## Ga2AlAs2Sb (space group P3m1)
TPSS results
formation energy: -0.27 eV/atom

## D019 Fe3Sn (space group P63/mmc)
PBE results
density of states within about 0.2 eV of the Fermi level: 0.629 states/eV per atom
spin polarisation near the Fermi level: -3.70 %
largest spin moment on one atom: 2.344 μB
experiment: ordered moment 2.2 μB (for Fe, saturation magnetisation)

## NaLaZr2O6 (space group Amm2)
LDA results
lattice constant a: 8.219 Å
lattice constant b: 5.700 Å
lattice constant c: 5.778 Å
density: 5.402 g/cm³
mean distance to the nearest neighbour: 2.108 Å
shortest distance from Zr to another atom: 2.014 Å

## ScLuO3 (space group R-3)
MACE-MPA-0 (machine-learned potential) results
volume: 12.7 Å³/atom

## 1T-TiSe2 (space group P-3m1), +1% biaxial strain in (0001), no Poisson relaxation
LDA results
calculated band gap: 0.00 eV
experiment: unstrained TiSe2 (P-3m1): band gap 0.07 eV

## Rb2MnF4 (space group I4/mmm), +0.75% biaxial strain in the (001) plane
PBEsol results
largest spin moment on one atom: 4.490 μB
energy relative to the unstrained cell: 0.227 meV/atom
mean in-plane stress, positive in tension: 0.560 GPa

## CaVOF4 (space group Fdd2)
PBE+U results
largest spin moment on one atom: 1.050 μB

## NbHfGa6 (space group C2/m)
PBE results
formation energy: -0.36 eV/atom

## OsFe3B8 (space group Amm2)
SevenNet-l3i5 (machine-learned potential) results
remark: without LO-TO splitting
highest zone-center phonon frequency: 825 cm-1

## Nb2O5 (space group Pbam), uniaxial [010] strain of +0.5%
r2SCAN results
lowest optical phonon at the zone centre (negative if imaginary): 37.13 cm⁻¹
mean electronic relative permittivity: 4.083
long-wavelength refractive index (mean over directions): 2.021
experiment: unstrained Nb2O5 (B, C2/c): refractive index 2.64 (at 632.8 nm)

## MgZnO2 (space group C2/m)
PBE results
calculated smallest direct gap: 2.193 eV
experiment: MgZnO2 (alloy, P63mc): band gap 4.5 eV (film)

## Mn3Co2PtGe6 (space group Cmmm)
AM05 results
density of states within about 0.4 eV of the Fermi level: 0.580 states/eV per atom
spin polarisation near the Fermi level: 9.62 %
largest spin moment on one atom: 2.076 μB